compound; space group; theory; remark; result; observed
Nb2AuC; P63/mmc, hexagonal; isotropic Eliashberg theory in r2SCAN; -; superconducting critical temperature T_c (isotropic Migdal–Eliashberg, r2SCAN) 1.2 K; -
MgMn2P2; I4/mmm, tetragonal; DFT (r2SCAN); -; total magnetic moment per atom 0.76 Bohr magnetons per atom; -
NaBaSb; P63/mmc, hexagonal; r2SCAN+rVV10; -; formation energy per atom -1.03 eV atom⁻¹; -
spinel LiNi2O4; -; r2SCANh; -; computed E_g 0.00 eV; -
BaAg2Hg2S4; P-1; r2SCAN+rVV10; -; average volume per atom 24.0 A^3/atom; -
Co2BO4; Imma; r2SCAN+U; -; formation energy per atom -1.54 eV atom⁻¹; -
RbInTiF6; F-43m, cubic; r2SCAN+U; -; total magnetic moment per atom 0.00 Bohr magnetons per atom; -
NaPF6; R3; hybrid DFT (HSE06); -; computed E_g 10.08 eV; -
TaI4Br; C2/m; optB86b-vdW; -; total magnetic moment per atom 0.00 Bohr magnetons per atom; -
MnWI5; Cmme; r2SCAN+U; -; total magnetic moment per atom 0.00 Bohr magnetons per atom; -
Hf5Sn2Te2S10; C2/m, monoclinic; hybrid DFT (HSE06); -; computed smallest valence-to-conduction band separation at the same k-point 0.97 eV; -
LiAgFe2O4; P-3m1, trigonal; r2SCAN+U; -; "mass density 5.59 g/cm3; ΔE vs. competing phases 17 meV/atom"; -
Li3Fe5O12; R3, rhombohedral; r2SCAN+U; -; average volume per atom 9.6 A^3/atom; -
Ca2Fe2RuO8; C2; DFT (r2SCAN); the magnetic order is undecided; "site magnetic moment (max.) 3.73 Bohr magnetons; magnetic polarization J 0.15 T"; -
FeO; C2/c, monoclinic; r2SCANh; -; average volume per atom 10.0 A^3/atom; FeO (R-3m): volume 10.04 Å³/atom (12 K, diffraction)
gamma′-GaSe; -; HSE06+D3; -; computed E_g 1.67 eV; GaSe (β): band gap 2.1 eV (single crystal)
Sr2CrNbO6; I4/m, tetragonal; DFT (r2SCAN); -; formation energy per atom -3.09 eV atom⁻¹; -
Sr2IrTaO6; I4/m, tetragonal; DFT (r2SCAN); -; average volume per atom 12.6 A^3/atom; -
UO3; Pm-3m, cubic; hybrid DFT (HSE06); -; total magnetic moment per atom 0.00 Bohr magnetons per atom; -
NaTaO2; P63/mmc, hexagonal; DFT (r2SCAN); -; average volume per atom 10.8 A^3/atom; -
Sc2O2S; P63/mmc, hexagonal; DFT-PBE; -; formation energy per atom -3.03 eV atom⁻¹; formation enthalpy -1828 kJ/mol (hexagonal, 298 K)
Rb2HgCl4; I4/mmm, tetragonal; r2SCAN+rVV10; -; "mass density 3.83 g/cm3; ΔE vs. competing phases 28 meV/atom; atomization energy per atom 2.78 eV atom⁻¹"; -
MgAlCrO4 spinel; Imma, orthorhombic; r2SCAN+U; -; "site magnetic moment (max.) 2.42 Bohr magnetons; magnetic polarization J 0.00 T; energy of the lowest non-ferromagnetic order relative to the ferromagnetic state -38 meV per magnetic atom"; -
BaCu2As2; I4/mmm, tetragonal; DFT (LDA); -; computed E_g 0.00 eV; -